Simulation summary

With r²SCAN+rVV10, we obtain for LiCH3O3 (Pna21) (-1.5% biaxial strain in the (001) plane) (remark: without LO-TO splitting) a highest optical phonon frequency at Γ of 3501 cm⁻¹.
Calculations on Ba4OBr6 (P63mc, hexagonal) (-2.25% [0001] uniaxial strain) with GGA-PBE yield an average lateral strain of 0.636 %.
Calculations on Li7Ag2N3 (R-3m, rhombohedral) with GGA-PBE (remark: doubtful) yield a mean high-frequency relative permittivity of 7.594.
Calculations on CaGaGeH (P3m1, trigonal) (under biaxial strain of +1% in the (0001) plane) with revPBE yield a harmonic mean of the directional hole effective masses of 0.306 m_e.
Calculations on Y4AsO4Cl (P2/m) (-1% uniaxial strain along [010]) with MACE-MPA-0+D3(BJ) (machine-learned potential) yield a total energy per atom referenced to zero strain of 0.617 meV/atom and a uniaxial tensile stress (negative in compression) of -1.166 GPa.
With rev-vdW-DF2, we obtain for TaWCr2P4 (Amm2, orthorhombic) (pressure: 9 GPa) a volume per atom of 13 Å3/atom.
With PET-MAD-S 1.6 (machine-learned potential), we obtain for CuIn4 (I4/mmm, tetragonal) (uniaxial [001] strain of +3%, laterally clamped) (remark: doubtful: it relaxed to a cell whose proportions differ from the given one's by over 8%) a total energy per atom referenced to zero strain of 2.724 meV/atom and a uniaxial tensile stress (negative in compression) of 1.289 GPa.
With SevenNet-l3i5 (machine-learned potential), we obtain for LiIn3O2 (R-3m, rhombohedral) (remark: doubtful: it relaxed to a cell whose proportions differ from the given one's by over 8%) a volume per atom of 21 Å3/atom.
In the lab, CoSi2 (Fm-3m) at ambient pressure shows a volume of 12.87 Å³/atom (diffraction). With GFN1-xTB (tight binding), we obtain for fluorite-type cobalt disilicide (pressure: 6 GPa) a volume per atom of 13 Å3/atom.
With GGA-PBEsol, we obtain for Tl3AsSe2S (Cm, monoclinic) (under biaxial strain of +1.5% in the (001) plane) a total energy per atom referenced to zero strain of 0.953 meV/atom and an average of the two in-plane principal stresses (tension taken as positive) of 0.374 GPa.
Calculations on VTaO4 (Cmmm, orthorhombic) (in the CrTaO4 lattice) with GGA-PBE yield a bulk modulus K of 225 GPa.
Calculations on CuGe2HfO5 (P3m1, trigonal) with LAK yield a magnetic moment of 0.0 μB per atom.
With GGA-PBEsol, we obtain for SnGeSi2O8 (Pm, monoclinic) (+2.4% [001] uniaxial strain) a volume per atom of 9 Å3/atom.
Calculations on Mo3GeSi5 (Cm, monoclinic) with GGA-PBE yield a volume per atom of 14 Å3/atom.
Calculations on InGa4AlP6 (P3m1, trigonal) with GGA-PBEsol yield an electron band mass of 0.18 m_e.
With LAK, we obtain for Nb2CN (P4/mmm, tetragonal) an average DOS within approximately ±0.2 eV of the Fermi level of 0.400 states/eV per atom and an average v_F of 8.643 10⁵ m/s.
With GGA-PBEsol, we obtain for LiMg14Ti (Amm2, orthorhombic) a volume per atom of 22 Å3/atom.
With r²SCAN, we obtain for Cu5FBr4 (I4/mmm) (at 9 GPa) (remark: doubtful) a lattice parameter c of 4.964 Å and a distance from bromine to the closest atom in its first coordination shell of 2.404 Å.
With r²SCAN, we obtain for Ca5ZnO6 (P-6m2) (+3% biaxial strain in the (0001) plane) a volume per atom of 16 Å3/atom.
Calculations on InGa2N3 (P3m1, trigonal) with GLLB-SC yield a calculated VBM–CBM gap of 1.0 eV.
Calculations on HfSnO4 (P-3m1, trigonal) (under biaxial strain of -1% in the (0001) plane) with PBE+D3(BJ) yield a calculated minimum direct energy gap of 2.545 eV.
Calculations on Mo2AsP (P-6m2, hexagonal) with GGA-PBEsol yield an average DOS within approximately ±0.2 eV of the Fermi level of 0.427 states/eV per atom, an average v_F of 5.774 10⁵ m/s, a modulus of rigidity (Hill average) of 128.7 GPa, an isotropic Young's modulus in the Voigt–Reuss–Hill (VRH) scheme of 323.0 GPa, a C11 of 325.8 GPa and a C12 of 125.3 GPa.
Calculations on InGaN2 (Cm, monoclinic) with GGA-PBE yield an electron band mass of 0.07 m_e.
Calculations on an isolated sheet of GST124 (GeSb2Te4) with PBE0@PBE yield a calculated VBM–CBM gap of 1.2 eV.